First-principles data

NbRu4VZn2 [P4/mmm] by LAK -> electronic DOS in a window of about ±0.2 eV centered on the Fermi energy 0.534 states/eV per atom
GeSSe3Sn [P21/m], +3% biaxial strain in the (100) plane by HSE06+D3 -> atomic volume 25.1 Å³/atom
Ag3F3O3Te [R3] by r2SCAN-L -> atomic volume 14.2 Å³/atom
IrRh7 [Fm-3m] by DFT (r2SCAN) -> electronic DOS in a window of about ±0.2 eV centered on the Fermi energy 1.258 states/eV per atom, arithmetic mean of the Voigt and Reuss shear moduli 175.2 GPa, Young's modulus E in the Hill approximation 438.8 GPa, elastic modulus C11 472.4 GPa, elastic modulus C12 206.3 GPa, elastic modulus C44 210.7 GPa
Ti2Rh2GaAl [P-6m2] by optB88-vdW (remark: doubtful: it includes the strain energy of another functional's geometry) -> E_form -0.75 eV per atom
LuZr4TiGe4 [P4/m] by SevenNet-l3i5 (machine-learned potential) -> bulk modulus 122 GPa
C5H4N2O2 [P21/m], at 1 GPa by r2SCAN+D3(BJ) -> lattice parameter along the a axis 5.818 Å, b 5.832 Å, lattice constant c 7.390 Å, density ρ 1.762 g cm⁻³, average nearest-neighbour interatomic distance 1.155 Å, smallest first-neighbour distance of oxygen 1.049 Å; vs experimental value: C5H4N2O2 (P21/m): a = 6.008, b = 6.352, c = 7.483 Å (single crystal, 293 K, single-crystal X-ray diffraction, on the paper's own axes)
Hf2ZrCrN4 [Pmmm] by MS1 -> net magnetic moment μ 0.34 μ_B/atom
F3P [Ama2], -0.75% biaxial strain in the (100) plane by GW (G0W0 from r2SCAN) -> calculated VBM–CBM gap 10.24 eV
AlBa2O6Ta [Fm-3m] by hybrid DFT (HSE06) -> calculated min. direct gap 5.192 eV
Al3SSe2 [Immm] by PET-MAD-S 1.6 (machine-learned potential) -> atomic volume 18.7 Å³/atom
GaGeMn [P4/nmm], +3.6% biaxial strain in the (001) plane by WC -> electronic DOS in a window of about ±0.2 eV centered on the Fermi energy 0.795 states/eV per atom, DOS spin polarization near E_F -62.63 %, largest atomic spin magnetic moment 1.609 μ_B, E_MAE (easy axis > 0) 0.060 meV atom⁻¹, K_u 0.622 MJ/m³, element-resolved orbital moment for the most magnetic element 0.033 μ_B; vs experimental value: unstrained GaGeMn (Cu2Sb type, P4/nmm): ordered moment 1.66 μB (for Mn, M(I) site)
O4SiTi [Cmmm] by DFT (PBEsol) -> polycrystalline transverse sound velocity 5.934 km/s, Debye temperature from elastic wave velocities 939.6 K
Si [C2/m], +2.4% biaxial strain in the (010) plane by hybrid DFT (HSE06) -> lattice parameter along the a axis 14.18 Å, b 3.805 Å, lattice constant c 6.482 Å, density ρ 2.149 g cm⁻³, average nearest-neighbour interatomic distance 2.367 Å, smallest first-neighbour distance of silicon 2.342 Å; vs experimental value: unstrained Si (Fd-3m): density 2.33 g/cm³ (bulk)
NbPd12Sb2Zr [I4/mmm] by MS-PBEl -> electronic DOS in a window of about ±0.4 eV centered on the Fermi energy 0.474 states/eV per atom
ordered Mg0.25Zn0.75S [R3m] by vdW-DF-cx (remark: doubtful: it includes the strain energy of another functional's geometry) -> E_form -1.00 eV per atom
BiSb [R3m] by vdW-DF-C09 -> arithmetic mean of the Voigt and Reuss shear moduli 20.09 GPa, Young's modulus E in the Hill approximation 51.53 GPa, elastic modulus C11 91.68 GPa, elastic modulus C12 25.18 GPa, elastic modulus C13 25.14 GPa, elastic modulus C33 43.59 GPa
C4H6O2 [Fdd2], at 2 GPa by DFT (r2SCAN) -> CBM effective mass 1.59 m_e
Sb2Zn3 [C2/m], +1.2% biaxial strain in the (010) plane by DFT (PBEsol) -> total energy per atom referenced to zero strain 1.803 meV atom⁻¹, avg. in-plane stress (+ = tension) 1.091 GPa
KS2Y [R-3m] by DFT (PBEsol) -> hole effective mass (harmonic mean over directions) 0.539 m_e, arithmetic mean of the Voigt and Reuss shear moduli 30.00 GPa, Young's modulus E in the Hill approximation 74.17 GPa, elastic modulus C11 96.49 GPa, elastic modulus C12 25.86 GPa
Ni2V3 [C2/c] by hybrid DFT (HSE06) -> E_form 0.03 eV per atom
Pd5ZnBi [P4/mmm], +3% biaxial strain in the (001) plane, other dimensions held by DFT (LDA) (remark: doubtful) -> electronic DOS in a window of about ±0.2 eV centered on the Fermi energy 0.641 states/eV per atom
Ba2O8Sr4Ti [I4/mmm] by LAK -> atomic volume 18.6 Å³/atom
Mg5SSeTe3 [R3m] by MACE-MPA-0 (machine-learned potential) -> arithmetic mean of the Voigt and Reuss shear moduli 14.54 GPa, Young's modulus E in the Hill approximation 39.26 GPa, elastic modulus C11 67.96 GPa, elastic modulus C12 33.75 GPa, elastic modulus C13 28.74 GPa, elastic modulus C33 73.30 GPa
As3Ca3Mg6PSb2 [P31m] by DFT (PBEsol) -> E_form -0.85 eV per atom
CrNb8 [I4/mmm] by PET-OMat-S (machine-learned potential) (remark: without LO-TO splitting) -> highest Γ-point phonon frequency 203 cm⁻¹
NiCu [Pm-3m] by PBEsol+DMFT -> largest persistent d-electron local moment in the paramagnet 0.269 μ_B, maximum instantaneous local moment of a d shell 0.991 μ_B, quasiparticle mass enhancement 2.053
TiSiGe [Amm2], +1.5% biaxial strain in the (010) plane by DFT (r2SCAN) -> largest Ge–ligand distance in the first coordination shell 3.311 Å, ε_⊥ (normal to the (010) plane) -0.838 %
MnNa3O4 [I-42m] by DFT (PBEsol) -> net magnetic moment μ 0.25 μ_B/atom
FeGe2Mn [P4/mmm], on the lattice of MnFeSi2 by DFT (PBEsol) -> bulk modulus 359 GPa
N-Nb2O5 [C2/m], -1.5% biaxial strain in the (100) plane by DFT (PBEsol) -> CBM effective mass 0.65 m_e; vs experimental value: Nb2O5 (α): electron mass 4 m_e (oxygen-deficient, n-type, Seebeck effect)
ordered AlSb0.6As0.4 [C2] by MACE-MPA-0+D3(BJ) (machine-learned potential) -> Debye temperature from elastic wave velocities 294.2 K